DFT results

Compound  Symmetry  System  lab value  Functional  Remark  Result
Ir2PdGa3  P4/mmm  -  -  HSE06 hybrid DFT  -  density of states within about 0.4 eV of the Fermi energy 0.194 states/eV per atom
orthorhombic NbW2C  Cmcm  -  -  vdW-DF3-opt1  -  heat of formation 0.02 eV atom⁻¹
monoclinic CuAg2C3N3Se3  Cm  -  -  r2SCAN meta-GGA  -  static dielectric constant κ 6.4
tetragonal In4GeSb2Te  I-42m  -  -  MS1  -  V/N 34.0 Å3/atom
orthorhombic Sr2MnO3  Immm  -  -  r2SCAN+rVV10  -  magnetic moment per atom 0.59 μB per atom
tetragonal Mg3Y2Mn  P4/mmm  -  -  GGA-PBEsol  -  cell length a 3.437 Å; c 11.86 Å; volumetric mass density 3.623 g cm⁻³; mean NN distance 3.070 Å; average distance d_avg from Mg to the 12 nearest atoms 3.218 Å
rhombohedral ZnIn2S4  R3m  +1% biaxial strain in the (0001) plane  unstrained ZnIn2S4 (R3m): volume 22.65 Å³/atom (diffraction)  rVV10  -  V/N 24.1 Å3/atom
C40 molybdenum disilicide  -  (10-10) biaxial strain, ε = -2.4%  -  GGA-PBEsol  -  strain-induced change in total energy 25.90 meV atom⁻¹; direction-averaged in-plane stress σip (positive for tension) -13.55 GPa
cubic calcium metagermanate perovskite  Pm-3m  -  CaGeO3 (perovskite, Pnma): static permittivity 25 (approximate, decompressed high-pressure phase, infrared reflectivity)  r2SCAN+D3(BJ)  -  static dielectric constant κ 35.0
orthorhombic NbW  Cmmm  at 2.5 GPa  -  HSE06 hybrid DFT  -  V/N 16.4 Å3/atom
CdHfO3  Cmcm  on the lattice of CaHfO3  -  HSE06 hybrid DFT  -  calculated electronic band gap 4.01 eV
monoclinic ordered Sr0.2Ca0.8O  C2/m  -  -  MACE-MPA-0 (machine-learned potential)  -  GH 71.37 GPa; E_VRH 173.8 GPa; Hill-averaged Poisson ratio 0.218; polycrystalline P-wave velocity 7.333 km/s; S-wave velocity of the polycrystalline material 4.406 km/s; Debye temperature (elastic) 590.8 K
In5AlSb6  P3m1  -  -  HISS  -  calculated Eg (direct) 0.989 eV
trigonal NaAgPtCl6  P312  -  -  GGA-PBEsol  -  K0 19 GPa
Mg2YSbO6  R-3  -  -  r2SCAN meta-GGA  -  volumetric mass density 4.720 g cm⁻³; mean NN distance 2.029 Å; cell length a 5.243 Å; c 15.75 Å; average of the 6 shortest interatomic distances from the Y site 2.282 Å
monoclinic CaMgLaWO6  Cm  -  -  SevenNet-0 (machine-learned potential)  -  lowest q = 0 optical phonon frequency ν_opt (minus sign if imaginary) 59.08 cm^-1
ScSn2NbO6  Amm2  -  -  evGW0@r2SCAN  -  calculated Eg (direct) 4.069 eV
CaPb2SnTe4  P2/m  +1.2% uniaxial strain along [001]  -  WC  -  calculated electronic band gap 0.41 eV
orthorhombic Ag2GeS2Te  Cmc2_1  [010]–[001] shear strain: +4.5%  -  PBEsol+D3(BJ)  -  strain-induced change in total energy 1.998 meV atom⁻¹; shearing stress 0.601 GPa
orthorhombic LaZn  Imma  -  LaZn (Pm-3m): volume 26.37 Å³/atom (diffraction)  r2SCAN meta-GGA  -  V/N 25.2 Å3/atom
hexagonal LaCuSb  P-6m2  -  -  revTPSS  doubtful: it includes the strain energy of another functional's geometry  heat of formation -0.79 eV atom⁻¹
rhombohedral NaNbO2  R3m  -  -  GGA-PBEsol  without LO-TO splitting  highest phonon wavenumber at q = 0 (without LO–TO splitting) 629 cm^-1
cubic Cd2Y  Fd-3m  -  -  HSE06 hybrid DFT  -  density of states within about 0.2 eV of the Fermi energy 0.616 states/eV per atom
monoclinic Au2Al2SeS3  Cm  cell parameters taken from Au2Ga2SeS3  -  DFT-LDA  -  calculated electronic band gap 2.30 eV
TaVCu6Zn4  I4/mmm  -  -  r2SCAN meta-GGA  -  volumetric mass density 9.435 g cm⁻³; mean NN distance 2.583 Å; cell length a 3.770 Å; c 21.67 Å; average distance d_avg from Ta to the 12 nearest atoms 2.683 Å; average distance d_avg from V to the 12 nearest atoms 2.683 Å
tetragonal WPtAg  P4/nmm  -  -  r2SCAN+D3(BJ)-ATM+SOC  -  density of states within about 0.2 eV of the Fermi energy 0.409 states/eV per atom
tetragonal NbW3  P4/mmm  -  -  GGA-PBEsol  -  elastic modulus C13 189.0 GPa; elastic modulus C33 489.0 GPa; elastic modulus C44 117.4 GPa; Hill-averaged Poisson ratio 0.305; polycrystalline P-wave velocity 5.271 km/s; S-wave velocity of the polycrystalline material 2.792 km/s
Sr2SbSnAs  P21/m  -  -  HISS  -  calculated Eg (direct) 1.227 eV
tetragonal HfZn2Si  P4/mmm  -  -  PET-OMat-S (machine-learned potential)  -  lowest q = 0 optical phonon frequency ν_opt (minus sign if imaginary) 100.2 cm^-1
LiYAuGa  F-43m  -  -  HSE06 hybrid DFT  doubtful  average band velocity magnitude at EF 8.008 10⁵ m/s
marcasite osmium dinitride  -  -  a = 4.102, b = 4.91, c = 2.714 Å (synchrotron powder XRD at ambient pressure, on the paper's own axes)  GGA-PBEsol  -  volumetric mass density 13.53 g cm⁻³; mean NN distance 1.621 Å; cell length a 4.108 Å; unit cell dimension b 4.900 Å; c 2.663 Å; average of the 6 shortest interatomic distances from the Os site 2.071 Å
monoclinic Zr2TiS3H3Cl3  Cm  -  -  r2SCAN+D3(BJ)  -  lowest q = 0 optical phonon frequency ν_opt (minus sign if imaginary) 139.6 cm^-1